Crystal, Space group, Case, Method, Result, observed
Al3Ga2PdMg3, "P-62m, hexagonal", -, PET-MAD-S 1.6 (machine-learned potential), minimum optical phonon frequency ω_min at the Γ point (imaginary modes negative) 114.0 cm⁻¹, -
PbTh, "I4_1/amd, tetragonal", -, PBEsol, average volume per atom 29.4 Å^3/atom, volume 29.15 Å³/atom (diffraction)
MnGa4CuSe8, "R3m, rhombohedral", +3% biaxial strain in the (0001) plane, SevenNet-0 (machine-learned potential), average volume per atom 22.8 Å^3/atom, -
Ge2ZnO2Cl2, "C2/m, monoclinic", -, HSE06, calculated E_gap 3.38 eV, -
C4H7I2NTe2, "Cc, monoclinic", -, r2SCAN, "speed of sound (shear waves, polycrystal) 1.107 km/s; Debye temperature from elastic constants 140.9 K", -
ZnMnSrP, "P4/nmm, tetragonal", -, HSE06, magnetic moment per atom 1.16 μB/atom, -
Mg4SiGeO8, F-43m, +0.75% biaxial strain in the (001) plane, r2SCAN, strain-induced change in total energy 1.008 meV per atom; average in-plane stress (σ_xx + σ_yy)/2 (tensile > 0) 2.550 GPa, -
CuAg3Co3Ni, "P-4m2, tetragonal", -, LAK, magnetic moment per atom 0.77 μB/atom, -
CeMnOTe2, C2/m, -, PET-OMat-S (machine-learned potential), minimum optical phonon frequency ω_min at the Γ point (imaginary modes negative) 53.21 cm⁻¹, -
Ti5C2N3, "Immm, orthorhombic", -1.5% biaxial strain in the (001) plane, r2SCAN, density of states within about 0.2 eV of the Fermi energy 0.343 states/eV per atom; strain-induced change in total energy 8.935 meV per atom; average in-plane stress (σ_xx + σ_yy)/2 (tensile > 0) -9.958 GPa, -
orthorhombic tridymite (SiO2), C2221, -2% uniaxial strain along [100], PET-OMat-S (machine-learned potential), strain-induced change in total energy 1.145 meV per atom; uniaxial normal stress (compression negative) -1.163 GPa, -
MoW4Nb3, "I4/mmm, tetragonal", at 10 GPa, PBEsol, density of states within about 0.4 eV of the Fermi energy 0.487 states/eV per atom, -